Calculations on Hg4MgSTe4 in Imm2, #44 (-3% uniaxial strain along [001]) with WC yield a calculated bandgap of 0.0 eV. With DFT-LDA, we obtain for InGaBAlP4 in Pm (-3.6% uniaxial strain along [001], other dimensions held) a calculated bandgap of 0.6 eV. With HSE06 hybrid DFT, we obtain for Be4Hg2S3Se3 in P3m1, #156 a calculated bandgap of 2.0 eV. With MS1, we obtain for HgAg2SiS4 in I-42m, #121 a calculated bandgap of 0.8 eV. Calculations on V3Cr4W5 in Imm2 with HSE06 hybrid DFT yield a calculated bandgap of 0.0 eV. Calculations on VMg3O4 in P2/c, #13 (-3.6% biaxial strain in the (100) plane) with HSE06 hybrid DFT yield a calculated bandgap of 3.7 eV. Calculations on Al2Na2Se3S in P1, #1 with HSE06 hybrid DFT yield a calculated bandgap of 3.8 eV. With HISS, we obtain for LaCaNaBr6 in P3, #143 a calculated bandgap of 5.6 eV. With LDA (VWN), we obtain for In2AuPd in Fm-3m, #225 a calculated bandgap of 0.0 eV. Calculations on TlSrCsCl6 in P312, #149 with HSE06 hybrid DFT yield a calculated bandgap of 3.9 eV. Calculations on 2H-WS2 (+2% uniaxial strain along [11-20]) with GFN1-xTB (tight binding) (remark: doubtful: it relaxed to a cell whose proportions differ from the given one's by over 8%) yield a calculated bandgap of 1.7 eV. When unstrained WS2 (P63/mmc) is measured, the band gap is 1.4 eV (indirect, bulk). With PBEsol+DMFT, we obtain for TiHfSe3Te in P3m1, #156 a calculated bandgap of 0.0 eV. Calculations on Ti4CuGaN2 in P-6m2 with DFT (PBEsol) yield a calculated bandgap of 0.0 eV. Calculations on AuBiO4 in I-4 with optB88-vdW yield a calculated bandgap of 0.5 eV. Calculations on BiLuLi2Te4 in P2/m, #10 with HSE06 hybrid DFT yield a calculated bandgap of 1.8 eV. With HSE06 hybrid DFT, we obtain for Nb5Ti in Cmmm, #65 (at 10 GPa) a calculated bandgap of 0.0 eV. With r2SCAN meta-GGA, we obtain for LuSbO4 in C2/c, #15 a calculated bandgap of 2.8 eV. Calculations on Sn2HfS4Se2 in Cm, #8 (+1.2% biaxial strain in the (001) plane) with MS0 yield a calculated bandgap of 0.8 eV. With HSEsol, we obtain for WMo5Nb4Ta2 in Cm, #8 a calculated bandgap of 0.0 eV. Calculations on CdAu2SiSe2Te2 in Fmm2, #42 with MS2 yield a calculated bandgap of 0.0 eV. Calculations on WTaSe2Te2 in P3m1, #156 (+0.5% biaxial strain in the (0001) plane) with rVV10 yield a calculated bandgap of 0.0 eV. With DD-RSH-CAM, we obtain for La2LuScO6 in P21/c a calculated bandgap of 7.7 eV. With r2SCAN meta-GGA, we obtain for Ag3Pt in Pm-3m, #221 a calculated bandgap of 0.0 eV. Calculations on MgCdH2O2F2 in Pm with LC-ωPBE yield a calculated bandgap of 10.4 eV. Calculations on Cs2Ge2BrCl5 in Cm, #8 with GW (G0W0 from HSE06) yield a calculated bandgap of 4.7 eV. Calculations on ScRbTe2 in R-3m, #166 (+1% uniaxial strain along [1-100]) with DD-RSH-CAM+SOC yield a calculated bandgap of 1.7 eV. With WC, we obtain for GeS2 in Fdd2, #43 a calculated bandgap of 2.3 eV. As measured, GeS2 (phase not stated) has a band gap of 3.4 eV. With r2SCAN meta-GGA, we obtain for Ca5As5P3 in Cm a calculated bandgap of 1.2 eV. Calculations on MnP-type PtGe in Pnma, #62 with HSE12s+SOC yield a calculated bandgap of 0.0 eV. As measured, PtGe (Pnma) has a band gap of 0 eV (a metal, no gap). With r2SCAN meta-GGA, we obtain for InMoHf2 in P4/mmm, #123 (at 2 GPa) a calculated bandgap of 0.0 eV. Calculations on W2HfS6 in P-31m, #162 with HSE06+D3(BJ) yield a calculated bandgap of 0.0 eV. Calculations on Ga3Os in P4_2/mnm, #136 (+2.4% biaxial strain in the (001) plane) with HSE06 hybrid DFT yield a calculated bandgap of 1.1 eV.